Computed values

At the DFT-LDA level, cubic perovskite CsCaCl3 shows a cell length a of 5.247 Å. In experiments on CsCaCl3 (Pm-3m), a = 5.396 Å (perovskite).
According to PBE0, chalcopyrite CuGaTe2 has a cell length a of 6.059 Å and a lattice constant c of 12.012 Å. When CuGaTe2 (I-42d) is measured, a = 6.013, c = 11.93 Å (chalcopyrite, 298 K).
According to revTPSS, α-BeCl2 (Ibam, #72) (remark: it relaxed far from the starting structure) has a cell length a of 6.646 Å, a b of 12.095 Å and a lattice constant c of 5.258 Å. Experimentally, it has a = 5.285, b = 9.807, c = 5.227 Å (diffraction, on the paper's own axes).
According to BLYP, monoclinic K3YF6 (P21/c, #14) has a cell length a of 6.453 Å, a b of 6.687 Å, a lattice constant c of 11.211 Å and an angle between the a and c axes of 124.31 degrees. In the lab, it shows a = 6.338, b = 6.543 Å (single crystal, single-crystal X-ray diffraction, on the paper's own axes).
At the PBE0 level, Li2B4O7 (I41cd) shows a cell length a of 9.467 Å and a lattice constant c of 10.733 Å. In experiments on it, a = 9.477, c = 10.286 Å (tetragonal).
At the HSE06+D3 level, B2 ScAl shows a cell length a of 3.304 Å. In the lab, it shows a = 3.45 Å (CsCl type, 298 K).
According to r2SCAN+rVV10, triclinic BaZnP2O7 (P-1, #2) has a cell length a of 5.295 Å, a b of 7.243 Å, a lattice constant c of 7.554 Å, an α of 102.44 degrees, an angle between the a and c axes of 92.19 degrees and a γ of 94.08 degrees.
At the HSE06+D3 level, rock-salt DyAs shows a cell length a of 5.702 Å. Experimentally, it has a = 5.789 Å (NaCl structure).
At the vdW-DF-cx level, Cs3Nb2AsSe11 (Cc) shows a cell length a of 15.079 Å, a b of 13.718 Å, a lattice constant c of 10.116 Å and an angle between the a and c axes of 97.69 degrees.
According to AM05, half-Heusler HfPtSn has a cell length a of 6.299 Å. When it is measured, a = 6.31 Å (diffraction).
According to PBE0, xenotime YPO4 (I41/amd, #141) has a cell length a of 6.910 Å and a lattice constant c of 6.008 Å. When it is measured, a = 6.885, c = 5.982 Å.
According to r2SCANh, cubic Laves phase GdAl2 has a cell length a of 7.889 Å. Experiment gives it a = 7.902 Å (MgCu2 type, X-ray diffraction).
According to RPBE, Ce2O3 (P-3m1) has a cell length a of 3.866 Å and a lattice constant c of 6.166 Å. Experiment gives it a = 3.891, c = 6.059 Å (hexagonal).
At the BLYP level, monoclinic Bi7O5F11 (C2, #5) shows a cell length a of 13.755 Å, a b of 5.800 Å, a lattice constant c of 9.456 Å and an angle between the a and c axes of 96.30 degrees. As measured, Bi7O5F11 (C2) has a = 13.524, b = 5.529, c = 9.189 Å (293 K, powder X-ray diffraction, on the paper's own axes).
According to HSE06+D3, KEuGeS4 (P21) has a cell length a of 6.484 Å, a b of 6.579 Å, a lattice constant c of 8.395 Å and an angle between the a and c axes of 108.00 degrees.
At the optB88-vdW level, orthorhombic Ni3B (Pnma, #62) shows a cell length a of 5.172 Å, a b of 6.645 Å and a lattice constant c of 4.411 Å. Experiment gives Ni3B (Pnma) a = 5.227, b = 6.613, c = 4.39 Å (powder XRD, on the paper's own axes).
At the SCAN level, AgTaO3 (R3c) shows a cell length a of 5.507 Å and a lattice constant c of 13.744 Å. When it is measured, a = 5.528, c = 13.716 Å (diffraction).
At the r2SCAN meta-GGA level, orthorhombic K2AgVS4 (Fddd, #70) shows a cell length a of 5.798 Å, a b of 13.025 Å and a lattice constant c of 22.303 Å. As measured, it has a = 5.807, b = 12.939, c = 22.296 Å (diffraction, on the paper's own axes).
At the DFT (PBEsol) level, MgCu2-type CePt2 shows a cell length a of 7.646 Å. Experimentally, it has a = 7.73 Å (MgCu2 type (C15), X-ray diffraction).
At the OFR2 level, γ-TiAl (P4/mmm, #123) shows a cell length a of 2.801 Å and a lattice constant c of 4.045 Å. When TiAl (tetragonal P4/mmm) is measured, a = 2.831, c = 4.067 Å (phase in multiphase Ta-doped Ti-Al alloy, XRD Rietveld refinement).
At the vdW-DF3-opt2 level, trigonal Mg3Sb2 shows a cell length a of 4.563 Å and a lattice constant c of 7.243 Å. Experimentally, it has a = 4.58 Å (α, hP5).
According to revPBE, rhombohedral Na2Mg(CO3)2 (R-3, #148) has a cell length a of 5.052 Å and a lattice constant c of 17.083 Å. As measured, it has a = 4.938, c = 16.388 Å (298 K, synchrotron powder XRD).
At the r2SCAN meta-GGA level, defect chalcopyrite ZnGa2S4 (I-4, #82) shows a cell length a of 5.312 Å and a lattice constant c of 10.397 Å. In experiments on it, a = 5.274, c = 10.44 Å (thiogallate).
According to rVV10, LiIn (Fd-3m) has a cell length a of 6.944 Å. Measurements on it find a = 6.786 Å (NaTl type, 300 K).
According to revPBE+D3, orthorhombic SrSn2Se4 (Fdd2, #43) (remark: it relaxed far from the starting structure) has a cell length a of 20.706 Å, a b of 20.808 Å and a lattice constant c of 14.800 Å. As measured, it has a = 21.892, b = 21.893, c = 13.547 Å (293 K, diffraction, on the paper's own axes).
According to HSEsol, tetragonal Sc2Co (I4/mcm, #140) has a cell length a of 6.312 Å and a lattice constant c of 5.692 Å. In the lab, it shows a = 6.375, c = 5.616 Å (CuAl2 type).
At the PBE0 level, NaCrSi2O6 pyroxene shows a cell length a of 9.600 Å, a b of 8.717 Å, a lattice constant c of 5.287 Å and an angle between the a and c axes of 107.85 degrees. In experiments on it, a = 9.579, b = 8.722, c = 5.267 Å (single crystal, 297 K, single-crystal X-ray diffraction, on the paper's own axes).
At the r2SCAN meta-GGA level, tetragonal TbVO4 (I41/amd, #141) shows a cell length a of 7.157 Å and a lattice constant c of 6.291 Å. In the lab, TbVO4 (I41/amd) shows a = 7.166, c = 6.317 Å (zircon, powder x-ray diffraction).
At the vdW-DF3-opt2 level, sulvanite-type Cu3NbSe4 shows a cell length a of 5.624 Å. When Cu3NbSe4 (P-43m) is measured, a = 5.654 Å (powder).
At the revTPSS level, cristobalite-type BPO4 (I-4) shows a cell length a of 4.407 Å and a lattice constant c of 6.681 Å. In the lab, it shows a = 4.34, c = 6.65 Å (tetragonal, ordered low-cristobalite superstructure, 293 K, powder X-ray diffraction with LaB6 standard).
According to DFT (PBE), orthorhombic La3Ni (Pnma, #62) has a cell length a of 7.177 Å, a b of 10.250 Å and a lattice constant c of 6.606 Å.
According to r2SCAN-L, orthorhombic K2CuNbS4 (Fddd, #70) has a cell length a of 5.539 Å, a b of 13.114 Å and a lattice constant c of 23.019 Å. Experimentally, K2CuNbS4 (Fddd) has a = 5.585, b = 13.132, c = 23.126 Å (diffraction, on the paper's own axes).